First-principles data

Compound & Symmetry & Method & Remark & Result & experiment \\
\hline
BaCaZnN2 & Cmcm & GGA-PBE & doubtful & average high-frequency dielectric constant 6.819; direction-averaged n(0) 2.611 & - \\
K2AgAs & Cmcm & GGA-PBEsol & doubtful & average high-frequency dielectric constant 7.194; direction-averaged n(0) 2.682 & - \\
yttrium gallium aluminum nitride YGaAlN3 & #4 & GGA-PBEsol & - & average high-frequency dielectric constant 5.871; direction-averaged n(0) 2.423 & - \\
ordered KI0.75Cl0.25 & #229 & r²SCAN & - & average high-frequency dielectric constant 2.913; direction-averaged n(0) 1.707; Δn (ne − no) 0.000 & - \\
CdInGaSe4 & I-4 & GGA-PBE & doubtful & average high-frequency dielectric constant 7.718; direction-averaged n(0) 2.778 & - \\
B3 C6 N2 P1 & #1 & GGA-PBEsol & - & average high-frequency dielectric constant 6.709 & - \\
magnesium cadmium zinc oxide MgCdZnO3 & #164 & GGA-PBE & doubtful & average high-frequency dielectric constant 5.352; direction-averaged n(0) 2.313 & - \\
Cs1 H6 K1 Rb1 Sc1 & #216 & GGA-PBE & - & average high-frequency dielectric constant 3.116 & - \\
Ge2 N4 Si1 & #160 & GGA-PBEsol & - & average high-frequency dielectric constant 6.345; direction-averaged n(0) 2.519 & - \\
RbZnCl3 & P63/mmc & GGA-PBEsol & - & average high-frequency dielectric constant 3.078; direction-averaged n(0) 1.754; Δn (ne − no) 0.064 & - \\
ordered SnGe0.5Si1.5N4 & #160 & GGA-PBEsol & - & average high-frequency dielectric constant 6.636; direction-averaged n(0) 2.576 & - \\
zinc tin oxide ZnSnO3 & #12 & GGA-PBE & - & average high-frequency dielectric constant 4.433; direction-averaged n(0) 2.106 & - \\
ordered Si0.5Ge2.5N4 & #82 & GGA-PBE & - & average high-frequency dielectric constant 5.610; direction-averaged n(0) 2.369 & - \\
strontium osmium hydride Sr2OsH6 & #225 & GGA-PBEsol & - & average high-frequency dielectric constant 4.425; direction-averaged n(0) 2.103; Δn (ne − no) 0.000 & - \\
ordered Na0.25Li0.75H & #221 & r²SCAN & - & average high-frequency dielectric constant 3.445 & - \\
scheelite-type LuVO4 & - & GGA-PBE & - & average high-frequency dielectric constant 5.164; direction-averaged n(0) 2.272; Δn (ne − no) -0.126 & - \\
Mg3CdF8 & Pm-3m & GGA-PBEsol & - & average high-frequency dielectric constant 2.308; direction-averaged n(0) 1.519; Δn (ne − no) 0.000 & - \\
tin lead magnesium selenide Sn2PbMg3Se6 & #12 & GGA-PBE & doubtful & average high-frequency dielectric constant 11.75; direction-averaged n(0) 3.428 & - \\
ordered PbZr0.5Ti0.5O3 & #107 & GGA-PBE & - & average high-frequency dielectric constant 6.408; direction-averaged n(0) 2.531; Δn (ne − no) -0.071 & PbZr0.5Ti0.5O3 (alloy, P4mm): refractive index 2.54 (film, ellipsometry at 633 nm); PbZr0.5Ti0.5O3 (perovskite, P4mm): electronic permittivity 5.64 (film, spectroscopic ellipsometry) \\
ordered CdGe0.5Si0.5O3 & #146 & GGA-PBEsol & - & average high-frequency dielectric constant 4.419; direction-averaged n(0) 2.102 & - \\
Cs2 F2 Ga1 H4 Li1 & #12 & r²SCAN & - & average high-frequency dielectric constant 2.879; direction-averaged n(0) 1.697 & - \\
ordered CaBr1.5Cl0.5 & #6 & GGA-PBEsol & - & average high-frequency dielectric constant 3.214; direction-averaged n(0) 1.793 & - \\
ordered Mg0.5Zn0.5GeO3 & #146 & GGA-PBE & - & average high-frequency dielectric constant 4.048 & - \\
ordered Na0.25Li0.75NbO3 & #5 & r²SCAN & - & average high-frequency dielectric constant 3.877; direction-averaged n(0) 1.969 & - \\